Calculated properties

Within DFT (PBEsol), ordered BeSiP1.5Sb0.5 (C2) (remark: without LO-TO splitting) is found to have a maximum zone-center phonon frequency (no LO-TO splitting) of 592 cm-1.

Y3Ru2Au (P4/mmm) was studied in DFT (r2SCAN) (remark: without LO-TO splitting), where its maximum zone-center phonon frequency (no LO-TO splitting) equals 213 cm-1.

Within DFT (r2SCAN), Sc2Pd3Pt (R-3m) (on the lattice of Sc2Co3Pt) (remark: without LO-TO splitting) is found to have a maximum zone-center phonon frequency (no LO-TO splitting) of 463 cm-1.

Within N12, CaIr2SiPb (I4mm) (remark: without LO-TO splitting) is found to have a maximum zone-center phonon frequency (no LO-TO splitting) of 385 cm-1.

Within DFT (r2SCAN), WRuAl2 (Cmcm) (remark: without LO-TO splitting) is found to have a maximum zone-center phonon frequency (no LO-TO splitting) of 388 cm-1.

ordered Sc0.5Al0.5N (P4/nmm) was studied in DFT (PBEsol) (remark: without LO-TO splitting), where its maximum zone-center phonon frequency (no LO-TO splitting) equals 774 cm-1.

Within DFT (PBEsol), HgNi (Pm-3m) (-2.25% biaxial strain in the (001) plane, other dimensions held) (remark: without LO-TO splitting) is found to have a maximum zone-center phonon frequency (no LO-TO splitting) of 211 cm-1.

ScZrTaO6 (P42nm) (+2.4% biaxial strain in the (001) plane, other dimensions held) was studied in DFT (r2SCAN) (remark: without LO-TO splitting), where its maximum zone-center phonon frequency (no LO-TO splitting) equals 782 cm-1.

Within BEEF-vdW, ordered W0.5Mo0.5SSe (P-6m2) (remark: without LO-TO splitting) is found to have a maximum zone-center phonon frequency (no LO-TO splitting) of 413 cm-1.

Within DFT (r2SCAN), Tl3InP2Bi2 (C2) (remark: doubtful: differences from other cells or methods may come from unequal k-meshes, smearings or other settings; without LO-TO splitting) is found to have a maximum zone-center phonon frequency (no LO-TO splitting) of 288 cm-1.

ZnZrO3 (R-3) was studied in DFT (PBEsol) (remark: without LO-TO splitting), where its maximum zone-center phonon frequency (no LO-TO splitting) equals 644 cm-1.

Within HSE12, SnTaGe2 (Pmc21) (remark: without LO-TO splitting) is found to have a maximum zone-center phonon frequency (no LO-TO splitting) of 257 cm-1.

Within DFT (r2SCAN), ordered Cs1.5Rb0.5PdTe2 (C2) (at 4 GPa) (remark: without LO-TO splitting) is found to have a maximum zone-center phonon frequency (no LO-TO splitting) of 213 cm-1.

Within MACE-MPA-0 (machine-learned potential), C15 NbCo2 (Fd-3m) (+3% biaxial strain in the (001) plane, other dimensions held) (remark: without LO-TO splitting) is found to have a maximum zone-center phonon frequency (no LO-TO splitting) of 266 cm-1.

AgCu2Al (I-4m2) was studied in PET-OMat-S (machine-learned potential) (remark: without LO-TO splitting), where its maximum zone-center phonon frequency (no LO-TO splitting) equals 250 cm-1.

ZnCd2Se3 (P3m1) (-3% uniaxial strain along [0001], other dimensions held) was studied in hybrid DFT (HSE06) (remark: without LO-TO splitting), where its maximum zone-center phonon frequency (no LO-TO splitting) equals 240 cm-1.

Within SevenNet-0 (machine-learned potential), ordered Sc3Si0.5Ge0.5C (Fm-3m) (+1.6% biaxial strain in the (001) plane) (remark: without LO-TO splitting) is found to have a maximum zone-center phonon frequency (no LO-TO splitting) of 610 cm-1.

In the lab, CdS (F-43m) shows a highest zone-centre phonon of 246 cm⁻¹ (film, 4.1 nm, 100 K, in situ resonant Raman). Within DFT (PBEsol), CdS (P42/mnm) (-3.6% uniaxial strain along [110], other dimensions held) (remark: without LO-TO splitting) is found to have a maximum zone-center phonon frequency (no LO-TO splitting) of 326 cm-1.

ordered Sr0.75Ca0.25Cl2 (I4/mmm) was studied in DFT (r2SCAN) (remark: without LO-TO splitting), where its maximum zone-center phonon frequency (no LO-TO splitting) equals 217 cm-1.

Within DFT (r2SCAN), CaCoMnGe2 (I-4m2) (remark: doubtful; without LO-TO splitting) is found to have a maximum zone-center phonon frequency (no LO-TO splitting) of 283 cm-1.

Within DFT (PBEsol), Nb2WVC4 (Cm) (remark: without LO-TO splitting) is found to have a maximum zone-center phonon frequency (no LO-TO splitting) of 696 cm-1.

Within hybrid DFT (HSE06), ordered GaAs0.25P0.75 (I-42m) (remark: without LO-TO splitting) is found to have a maximum zone-center phonon frequency (no LO-TO splitting) of 382 cm-1.

ZrTiGe (P-62m) was studied in DFT (PBEsol) (remark: without LO-TO splitting), where its maximum zone-center phonon frequency (no LO-TO splitting) equals 309 cm-1.

Within hybrid DFT (HSE06), YMgAl4 (F-43m) (remark: without LO-TO splitting) is found to have a maximum zone-center phonon frequency (no LO-TO splitting) of 394 cm-1.